Computed values

| Compound | Symmetry | System | Theory | Theoretical band gap Eg [eV] | measured |
|---|---|---|---|---|---|
| monoclinic O2SnZn | P2_1/m, monoclinic | at 5 GPa | HSE06@PBE | 1.2 | - |
| orthorhombic tridymite (O2Si) | C222_1, orthorhombic | +3.6% shear strain between [001] and [100] | N12 | 6.1 | O2Si (P3221): optical gap = 8.5 eV (the onset of absorption, not the exciton's peak, at 80 K, by optical absorption, on a single crystal) |
| hexagonal Cu15Ir | P-6m2, hexagonal | - | HSE06 | 0.0 | - |
| monoclinic C8H4As2 | P2_1/c, monoclinic | at 4 GPa | DSH | 1.6 | - |
| trigonal La2LuO9Y3 | P3m1, trigonal | -1.2% uniaxial strain along [0001] | HSE06@PBE | 5.7 | - |
| hexagonal AuBiCa | P6_3mc, hexagonal | - | LDA | 0.0 | - |
| tetragonal AlGe2Ni3 | P4/mmm, tetragonal | at 2.5 GPa | LDA | 0.0 | - |
| Ca2CdPBi | Cmc21 | -0.75% uniaxial strain along [100] | evGW@r²SCAN | 1.2 | - |
| rhombohedral GePb4Te5 | R-3m, rhombohedral | - | PBEsol | 0.5 | - |
| orthorhombic Cu2MnSe4Si | Pmn2_1, orthorhombic | - | r2SCAN | 0.8 | - |
| cubic Mo3Ti | Fm-3m, cubic | +3% biaxial strain in the (111) plane | r2SCAN | 0.0 | - |
| monoclinic AgCNS | C2/c, monoclinic | -3% uniaxial strain along [100] | N12-SX | 3.4 | AgCNS (C2/c): band gap = 3.4 eV (powder, nanostructure, diffuse reflectance) |